r2SCAN meta-GGA run on hexagonal V₄AlSnC₂ (P-6m2) (remark: without LO-TO splitting) finished: highest-frequency Γ mode without LO–TO splitting = 669 cm^-1
r2SCAN meta-GGA run on Pb2CuS3 (Immm) (remark: without LO-TO splitting) finished: highest-frequency Γ mode without LO–TO splitting = 311 cm^-1
PET-OMat-S (machine-learned potential) run on hexagonal Cu₃N (P6₃22) (remark: without LO-TO splitting) finished: highest-frequency Γ mode without LO–TO splitting = 517 cm^-1 [experiment: Cu3N (cubic anti-ReO3, Pm-3m): highest zone-centre phonon 629.1 cm⁻¹ (film, FTIR reflectivity and transmissivity)]
BEEF-vdW run on rhombohedral Lu₂NO (R-3m) finished: in-plane ρλ product = 11.59 10⁻¹⁶ Ω m², ρ_0λ along c = 15.07 10⁻¹⁶ Ω m²
r2SCAN+rVV10+SOC run on trigonal ordered PbHg₂S₀.₅Te₂.₅ (P3m1) finished: ΔE_f = -0.2 eV atom⁻¹
HSE06 hybrid DFT run on KNaLiAsS4 (I-4) finished: theoretical density = 2.335 g/cm^3, average nearest-neighbor distance = 2.426 Å, lattice parameter a = 6.823 Å, lattice parameter c = 8.318 Å, mean interatomic distance between sodium and its 4 nearest neighbouring atoms = 2.807 Å, mean interatomic distance between lithium and its 4 nearest neighbouring atoms = 2.466 Å
DFT (PBEsol) run on CaMg6Y (P-6m2) finished: compression modulus = 36 GPa
PET-MAD-S 1.6 (machine-learned potential) run on tetragonal HfTiCN (I4₁md) finished: cell volume per atom = 11 Å3/atom
HSE06 hybrid DFT run on orthorhombic VIr₅ (Cmmm) finished: cell volume per atom = 14 Å3/atom
rSCAN run on tetragonal Cu₂AuZn₃ (P4/mmm), at the lattice parameters of Pt₂AuZn₃ finished: density of states within about 0.2 eV of the Fermi energy = 0.255 states/eV per atom
r2SCAN meta-GGA run on rhombohedral Y₂In₂S (R-3m), -1% biaxial strain parallel to (0001) (remark: without LO-TO splitting) finished: highest-frequency Γ mode without LO–TO splitting = 317 cm^-1
r2SCAN meta-GGA run on rhombohedral Cd₂Be₃S₂Te₃ (R3m) finished: ΔE_f = -0.5 eV atom⁻¹
DFT (PBEsol) run on Ni2Al (Cmc21), at 2.5 GPa finished: calculated band gap = 0.0 eV
HSE06 hybrid DFT run on tetragonal Mn₄Pd₃Ni (P4/mmm) finished: density of states within about 0.2 eV of the Fermi energy = 0.225 states/eV per atom, spin polarisation near the Fermi level = -5.15 %, maximum local spin moment = 4.447 μB
MACE-MPA-0 (machine-learned potential) run on trigonal Fe₂Co₃Ge (P-3m1), uniaxially strained by -3% along [0001] (remark: without LO-TO splitting) finished: highest-frequency Γ mode without LO–TO splitting = 285 cm^-1
DFT (PBEsol) run on monoclinic BaSn₂O₃ (C2/c) finished: ΔE_f = -1.9 eV atom⁻¹
r2SCAN+SOC run on tetragonal YPt₂Li (I4/mmm), at the lattice parameters of YPt₂Cu finished: density of states within about 0.2 eV of the Fermi energy = 0.475 states/eV per atom, average Fermi velocity = 5.054 10⁵ m/s
DFT (PBEsol) run on monoclinic Ba₂Ag₂Cd₂S₅ (C2/m) finished: calculated band gap = 1.2 eV
r2SCAN meta-GGA run on tetragonal LaRhSi (P4/nmm) finished: theoretical density = 6.794 g/cm^3, average nearest-neighbor distance = 2.653 Å, lattice parameter a = 4.079 Å, lattice parameter c = 7.928 Å, mean distance between the rhodium site and the 4 closest atoms = 2.427 Å
DFT (PBEsol) run on HfTiN2O (I4mm), +1.6% biaxial strain in the (110) plane, other dimensions held finished: lowest zone-center optical phonon frequency (negative if imaginary) = 172.1 cm^-1
rVV10 run on trigonal ordered HfSe₀.₅S₁.₅ (P-3m1) finished: max. Γ phonon freq. (computed cell) = 318.7 cm^-1, ΔH_mix relative to HfS₂ (P-3m1) and HfSe₂ (P-3m1) = 2.733 meV atom⁻¹
r2SCAN meta-GGA run on trigonal In₂GaAs₂Sb (P-3m1), shear strain of +2.25% between the [0001] and [1-100] directions finished: calculated band gap = 0.0 eV
r2SCAN+D3(BJ) run on D022 VPt₃ (I4/mmm), +1.5% strain along [110], no Poisson relaxation finished: calculated band gap = 0.0 eV
vdW-DF2 run on rock-salt PbSe (Fm-3m), -1.2% biaxial strain in the (110) plane (remark: without LO-TO splitting) finished: highest-frequency Γ mode without LO–TO splitting = 29 cm^-1 [experiment: unstrained PbSe (NaCl type, Fm-3m): zone-centre TO phonon 44 cm⁻¹ (77 K)]
DFT (PBEsol) run on NiAs-type MgSe (P63/mmc) finished: static relative permittivity = 15
DFT (PBEsol) run on monoclinic KAgAsCl₆ (C2) finished: ΔE_f = -0.9 eV atom⁻¹
SevenNet-0 (machine-learned potential) run on monoclinic Ca₂O₅I (C2) finished: Hill-averaged shear modulus G_H = 26.71 GPa, E_Hill = 70.39 GPa, Poisson's ratio (Voigt–Reuss–Hill average) = 0.318, longitudinal wave velocity of the polycrystalline aggregate = 5.259 km/s, transverse elastic wave velocity in the polycrystal = 2.718 km/s, Debye temperature (elastic) = 356.0 K
DFT (PBEsol) run on trigonal ordered MgSe₀.₅S₀.₅ (P3m1), superlattice, 1/1 stacking finished: max. Γ phonon freq. (computed cell) = 331.3 cm^-1
PBEsol+D3(BJ)-ATM run on rhombohedral Rb₃YI₆ (R-3) (remark: doubtful: it relaxed to a cell whose proportions differ from the given one's by over 8%) finished: ΔE_f = -1.8 eV atom⁻¹
HSE06 hybrid DFT run on half-Heusler VCoGe finished: compression modulus = 206 GPa
DFT (PBEsol) run on rhombohedral ordered PbCdS₁.₅Se₀.₅ (R-3m) (remark: without LO-TO splitting) finished: highest-frequency Γ mode without LO–TO splitting = 242 cm^-1
DFT (PBEsol) run on La2Ru2GeSi (P4mm), at 6 GPa finished: cell volume per atom = 20 Å3/atom